When Mn15Si26 (I-42d, No. 122) is calculated with PBE0, the cell volume per atom is 12.3 Å3/atom. Measurements on it find a volume of 12.18 Å³/atom (diffraction). When Mn5Si3O12 (Ia-3d, No. 230) is calculated with BLYP, the cell volume per atom is 10.9 Å3/atom. Measurements on Mn5Si3O12 (Ia-3d) find a volume of 10.40 Å³/atom (diffraction). When M'-type YTaO4 is calculated with vdW-DF3-opt2, the cell volume per atom is 12.2 Å3/atom. Experimentally, YTaO4 (P2/c) has a volume of 12.25 Å³/atom (diffraction). We ran hybrid DFT (HSE06) on monoclinic Nd2Ti2O7 (P21, No. 4) and found that its cell volume per atom is 12.3 Å3/atom. As measured, Nd2Ti2O7 (P21) has a volume of 12.26 Å³/atom (293 K, diffraction). When orthorhombic Ag2SO4 is calculated with PET-MAD (a learned potential that was trained on r2SCAN), at its own relaxed structure and not DFT's, the cell volume per atom is 13.8 Å3/atom. In the lab, it shows a volume of 13.40 Å³/atom (diffraction). We ran DFT (PBE) on ZrGeTe4 (Cmc21, No. 36) and found that its cell volume per atom is 32.2 Å3/atom. In the lab, it shows a volume of 29.04 Å³/atom (150 K, diffraction). When B33 ZrPd is calculated with optB86b-vdW, the cell volume per atom is 18.8 Å3/atom. When NdTe2 (P4/nmm, No. 129) is calculated with DFT (r2SCAN), the cell volume per atom is 31.1 Å3/atom. When it is measured, the volume is 29.30 Å³/atom (diffraction). When KY(TeO3)2 (Pnma) is calculated with DFT (PBEsol), the cell volume per atom is 17.2 Å3/atom. In the lab, KY(TeO3)2 (Pnma) shows a volume of 17.39 Å³/atom (298 K, diffraction). We ran DFT (PBEsol) on rutile CrO2 (P42/mnm, No. 136) and found that its cell volume per atom is 9.3 Å3/atom. Measurements on it find a volume of 9.50 Å³/atom (diffraction). We ran BEEF-vdW on Cs2CuCl4 (Pnma, No. 62) and found that its cell volume per atom is 36.2 Å3/atom. As measured, it has a volume of 32.88 Å³/atom (diffraction). When calcite-type CdCO3 (r²SCAN-relaxed geometry) is calculated with AFQMC (remark: in a supercell of 10 atoms, carried to the infinite crystal by the RPA), the cell volume per atom is 11.3 Å3/atom. When it is measured, the volume is 11.39 Å³/atom (diffraction).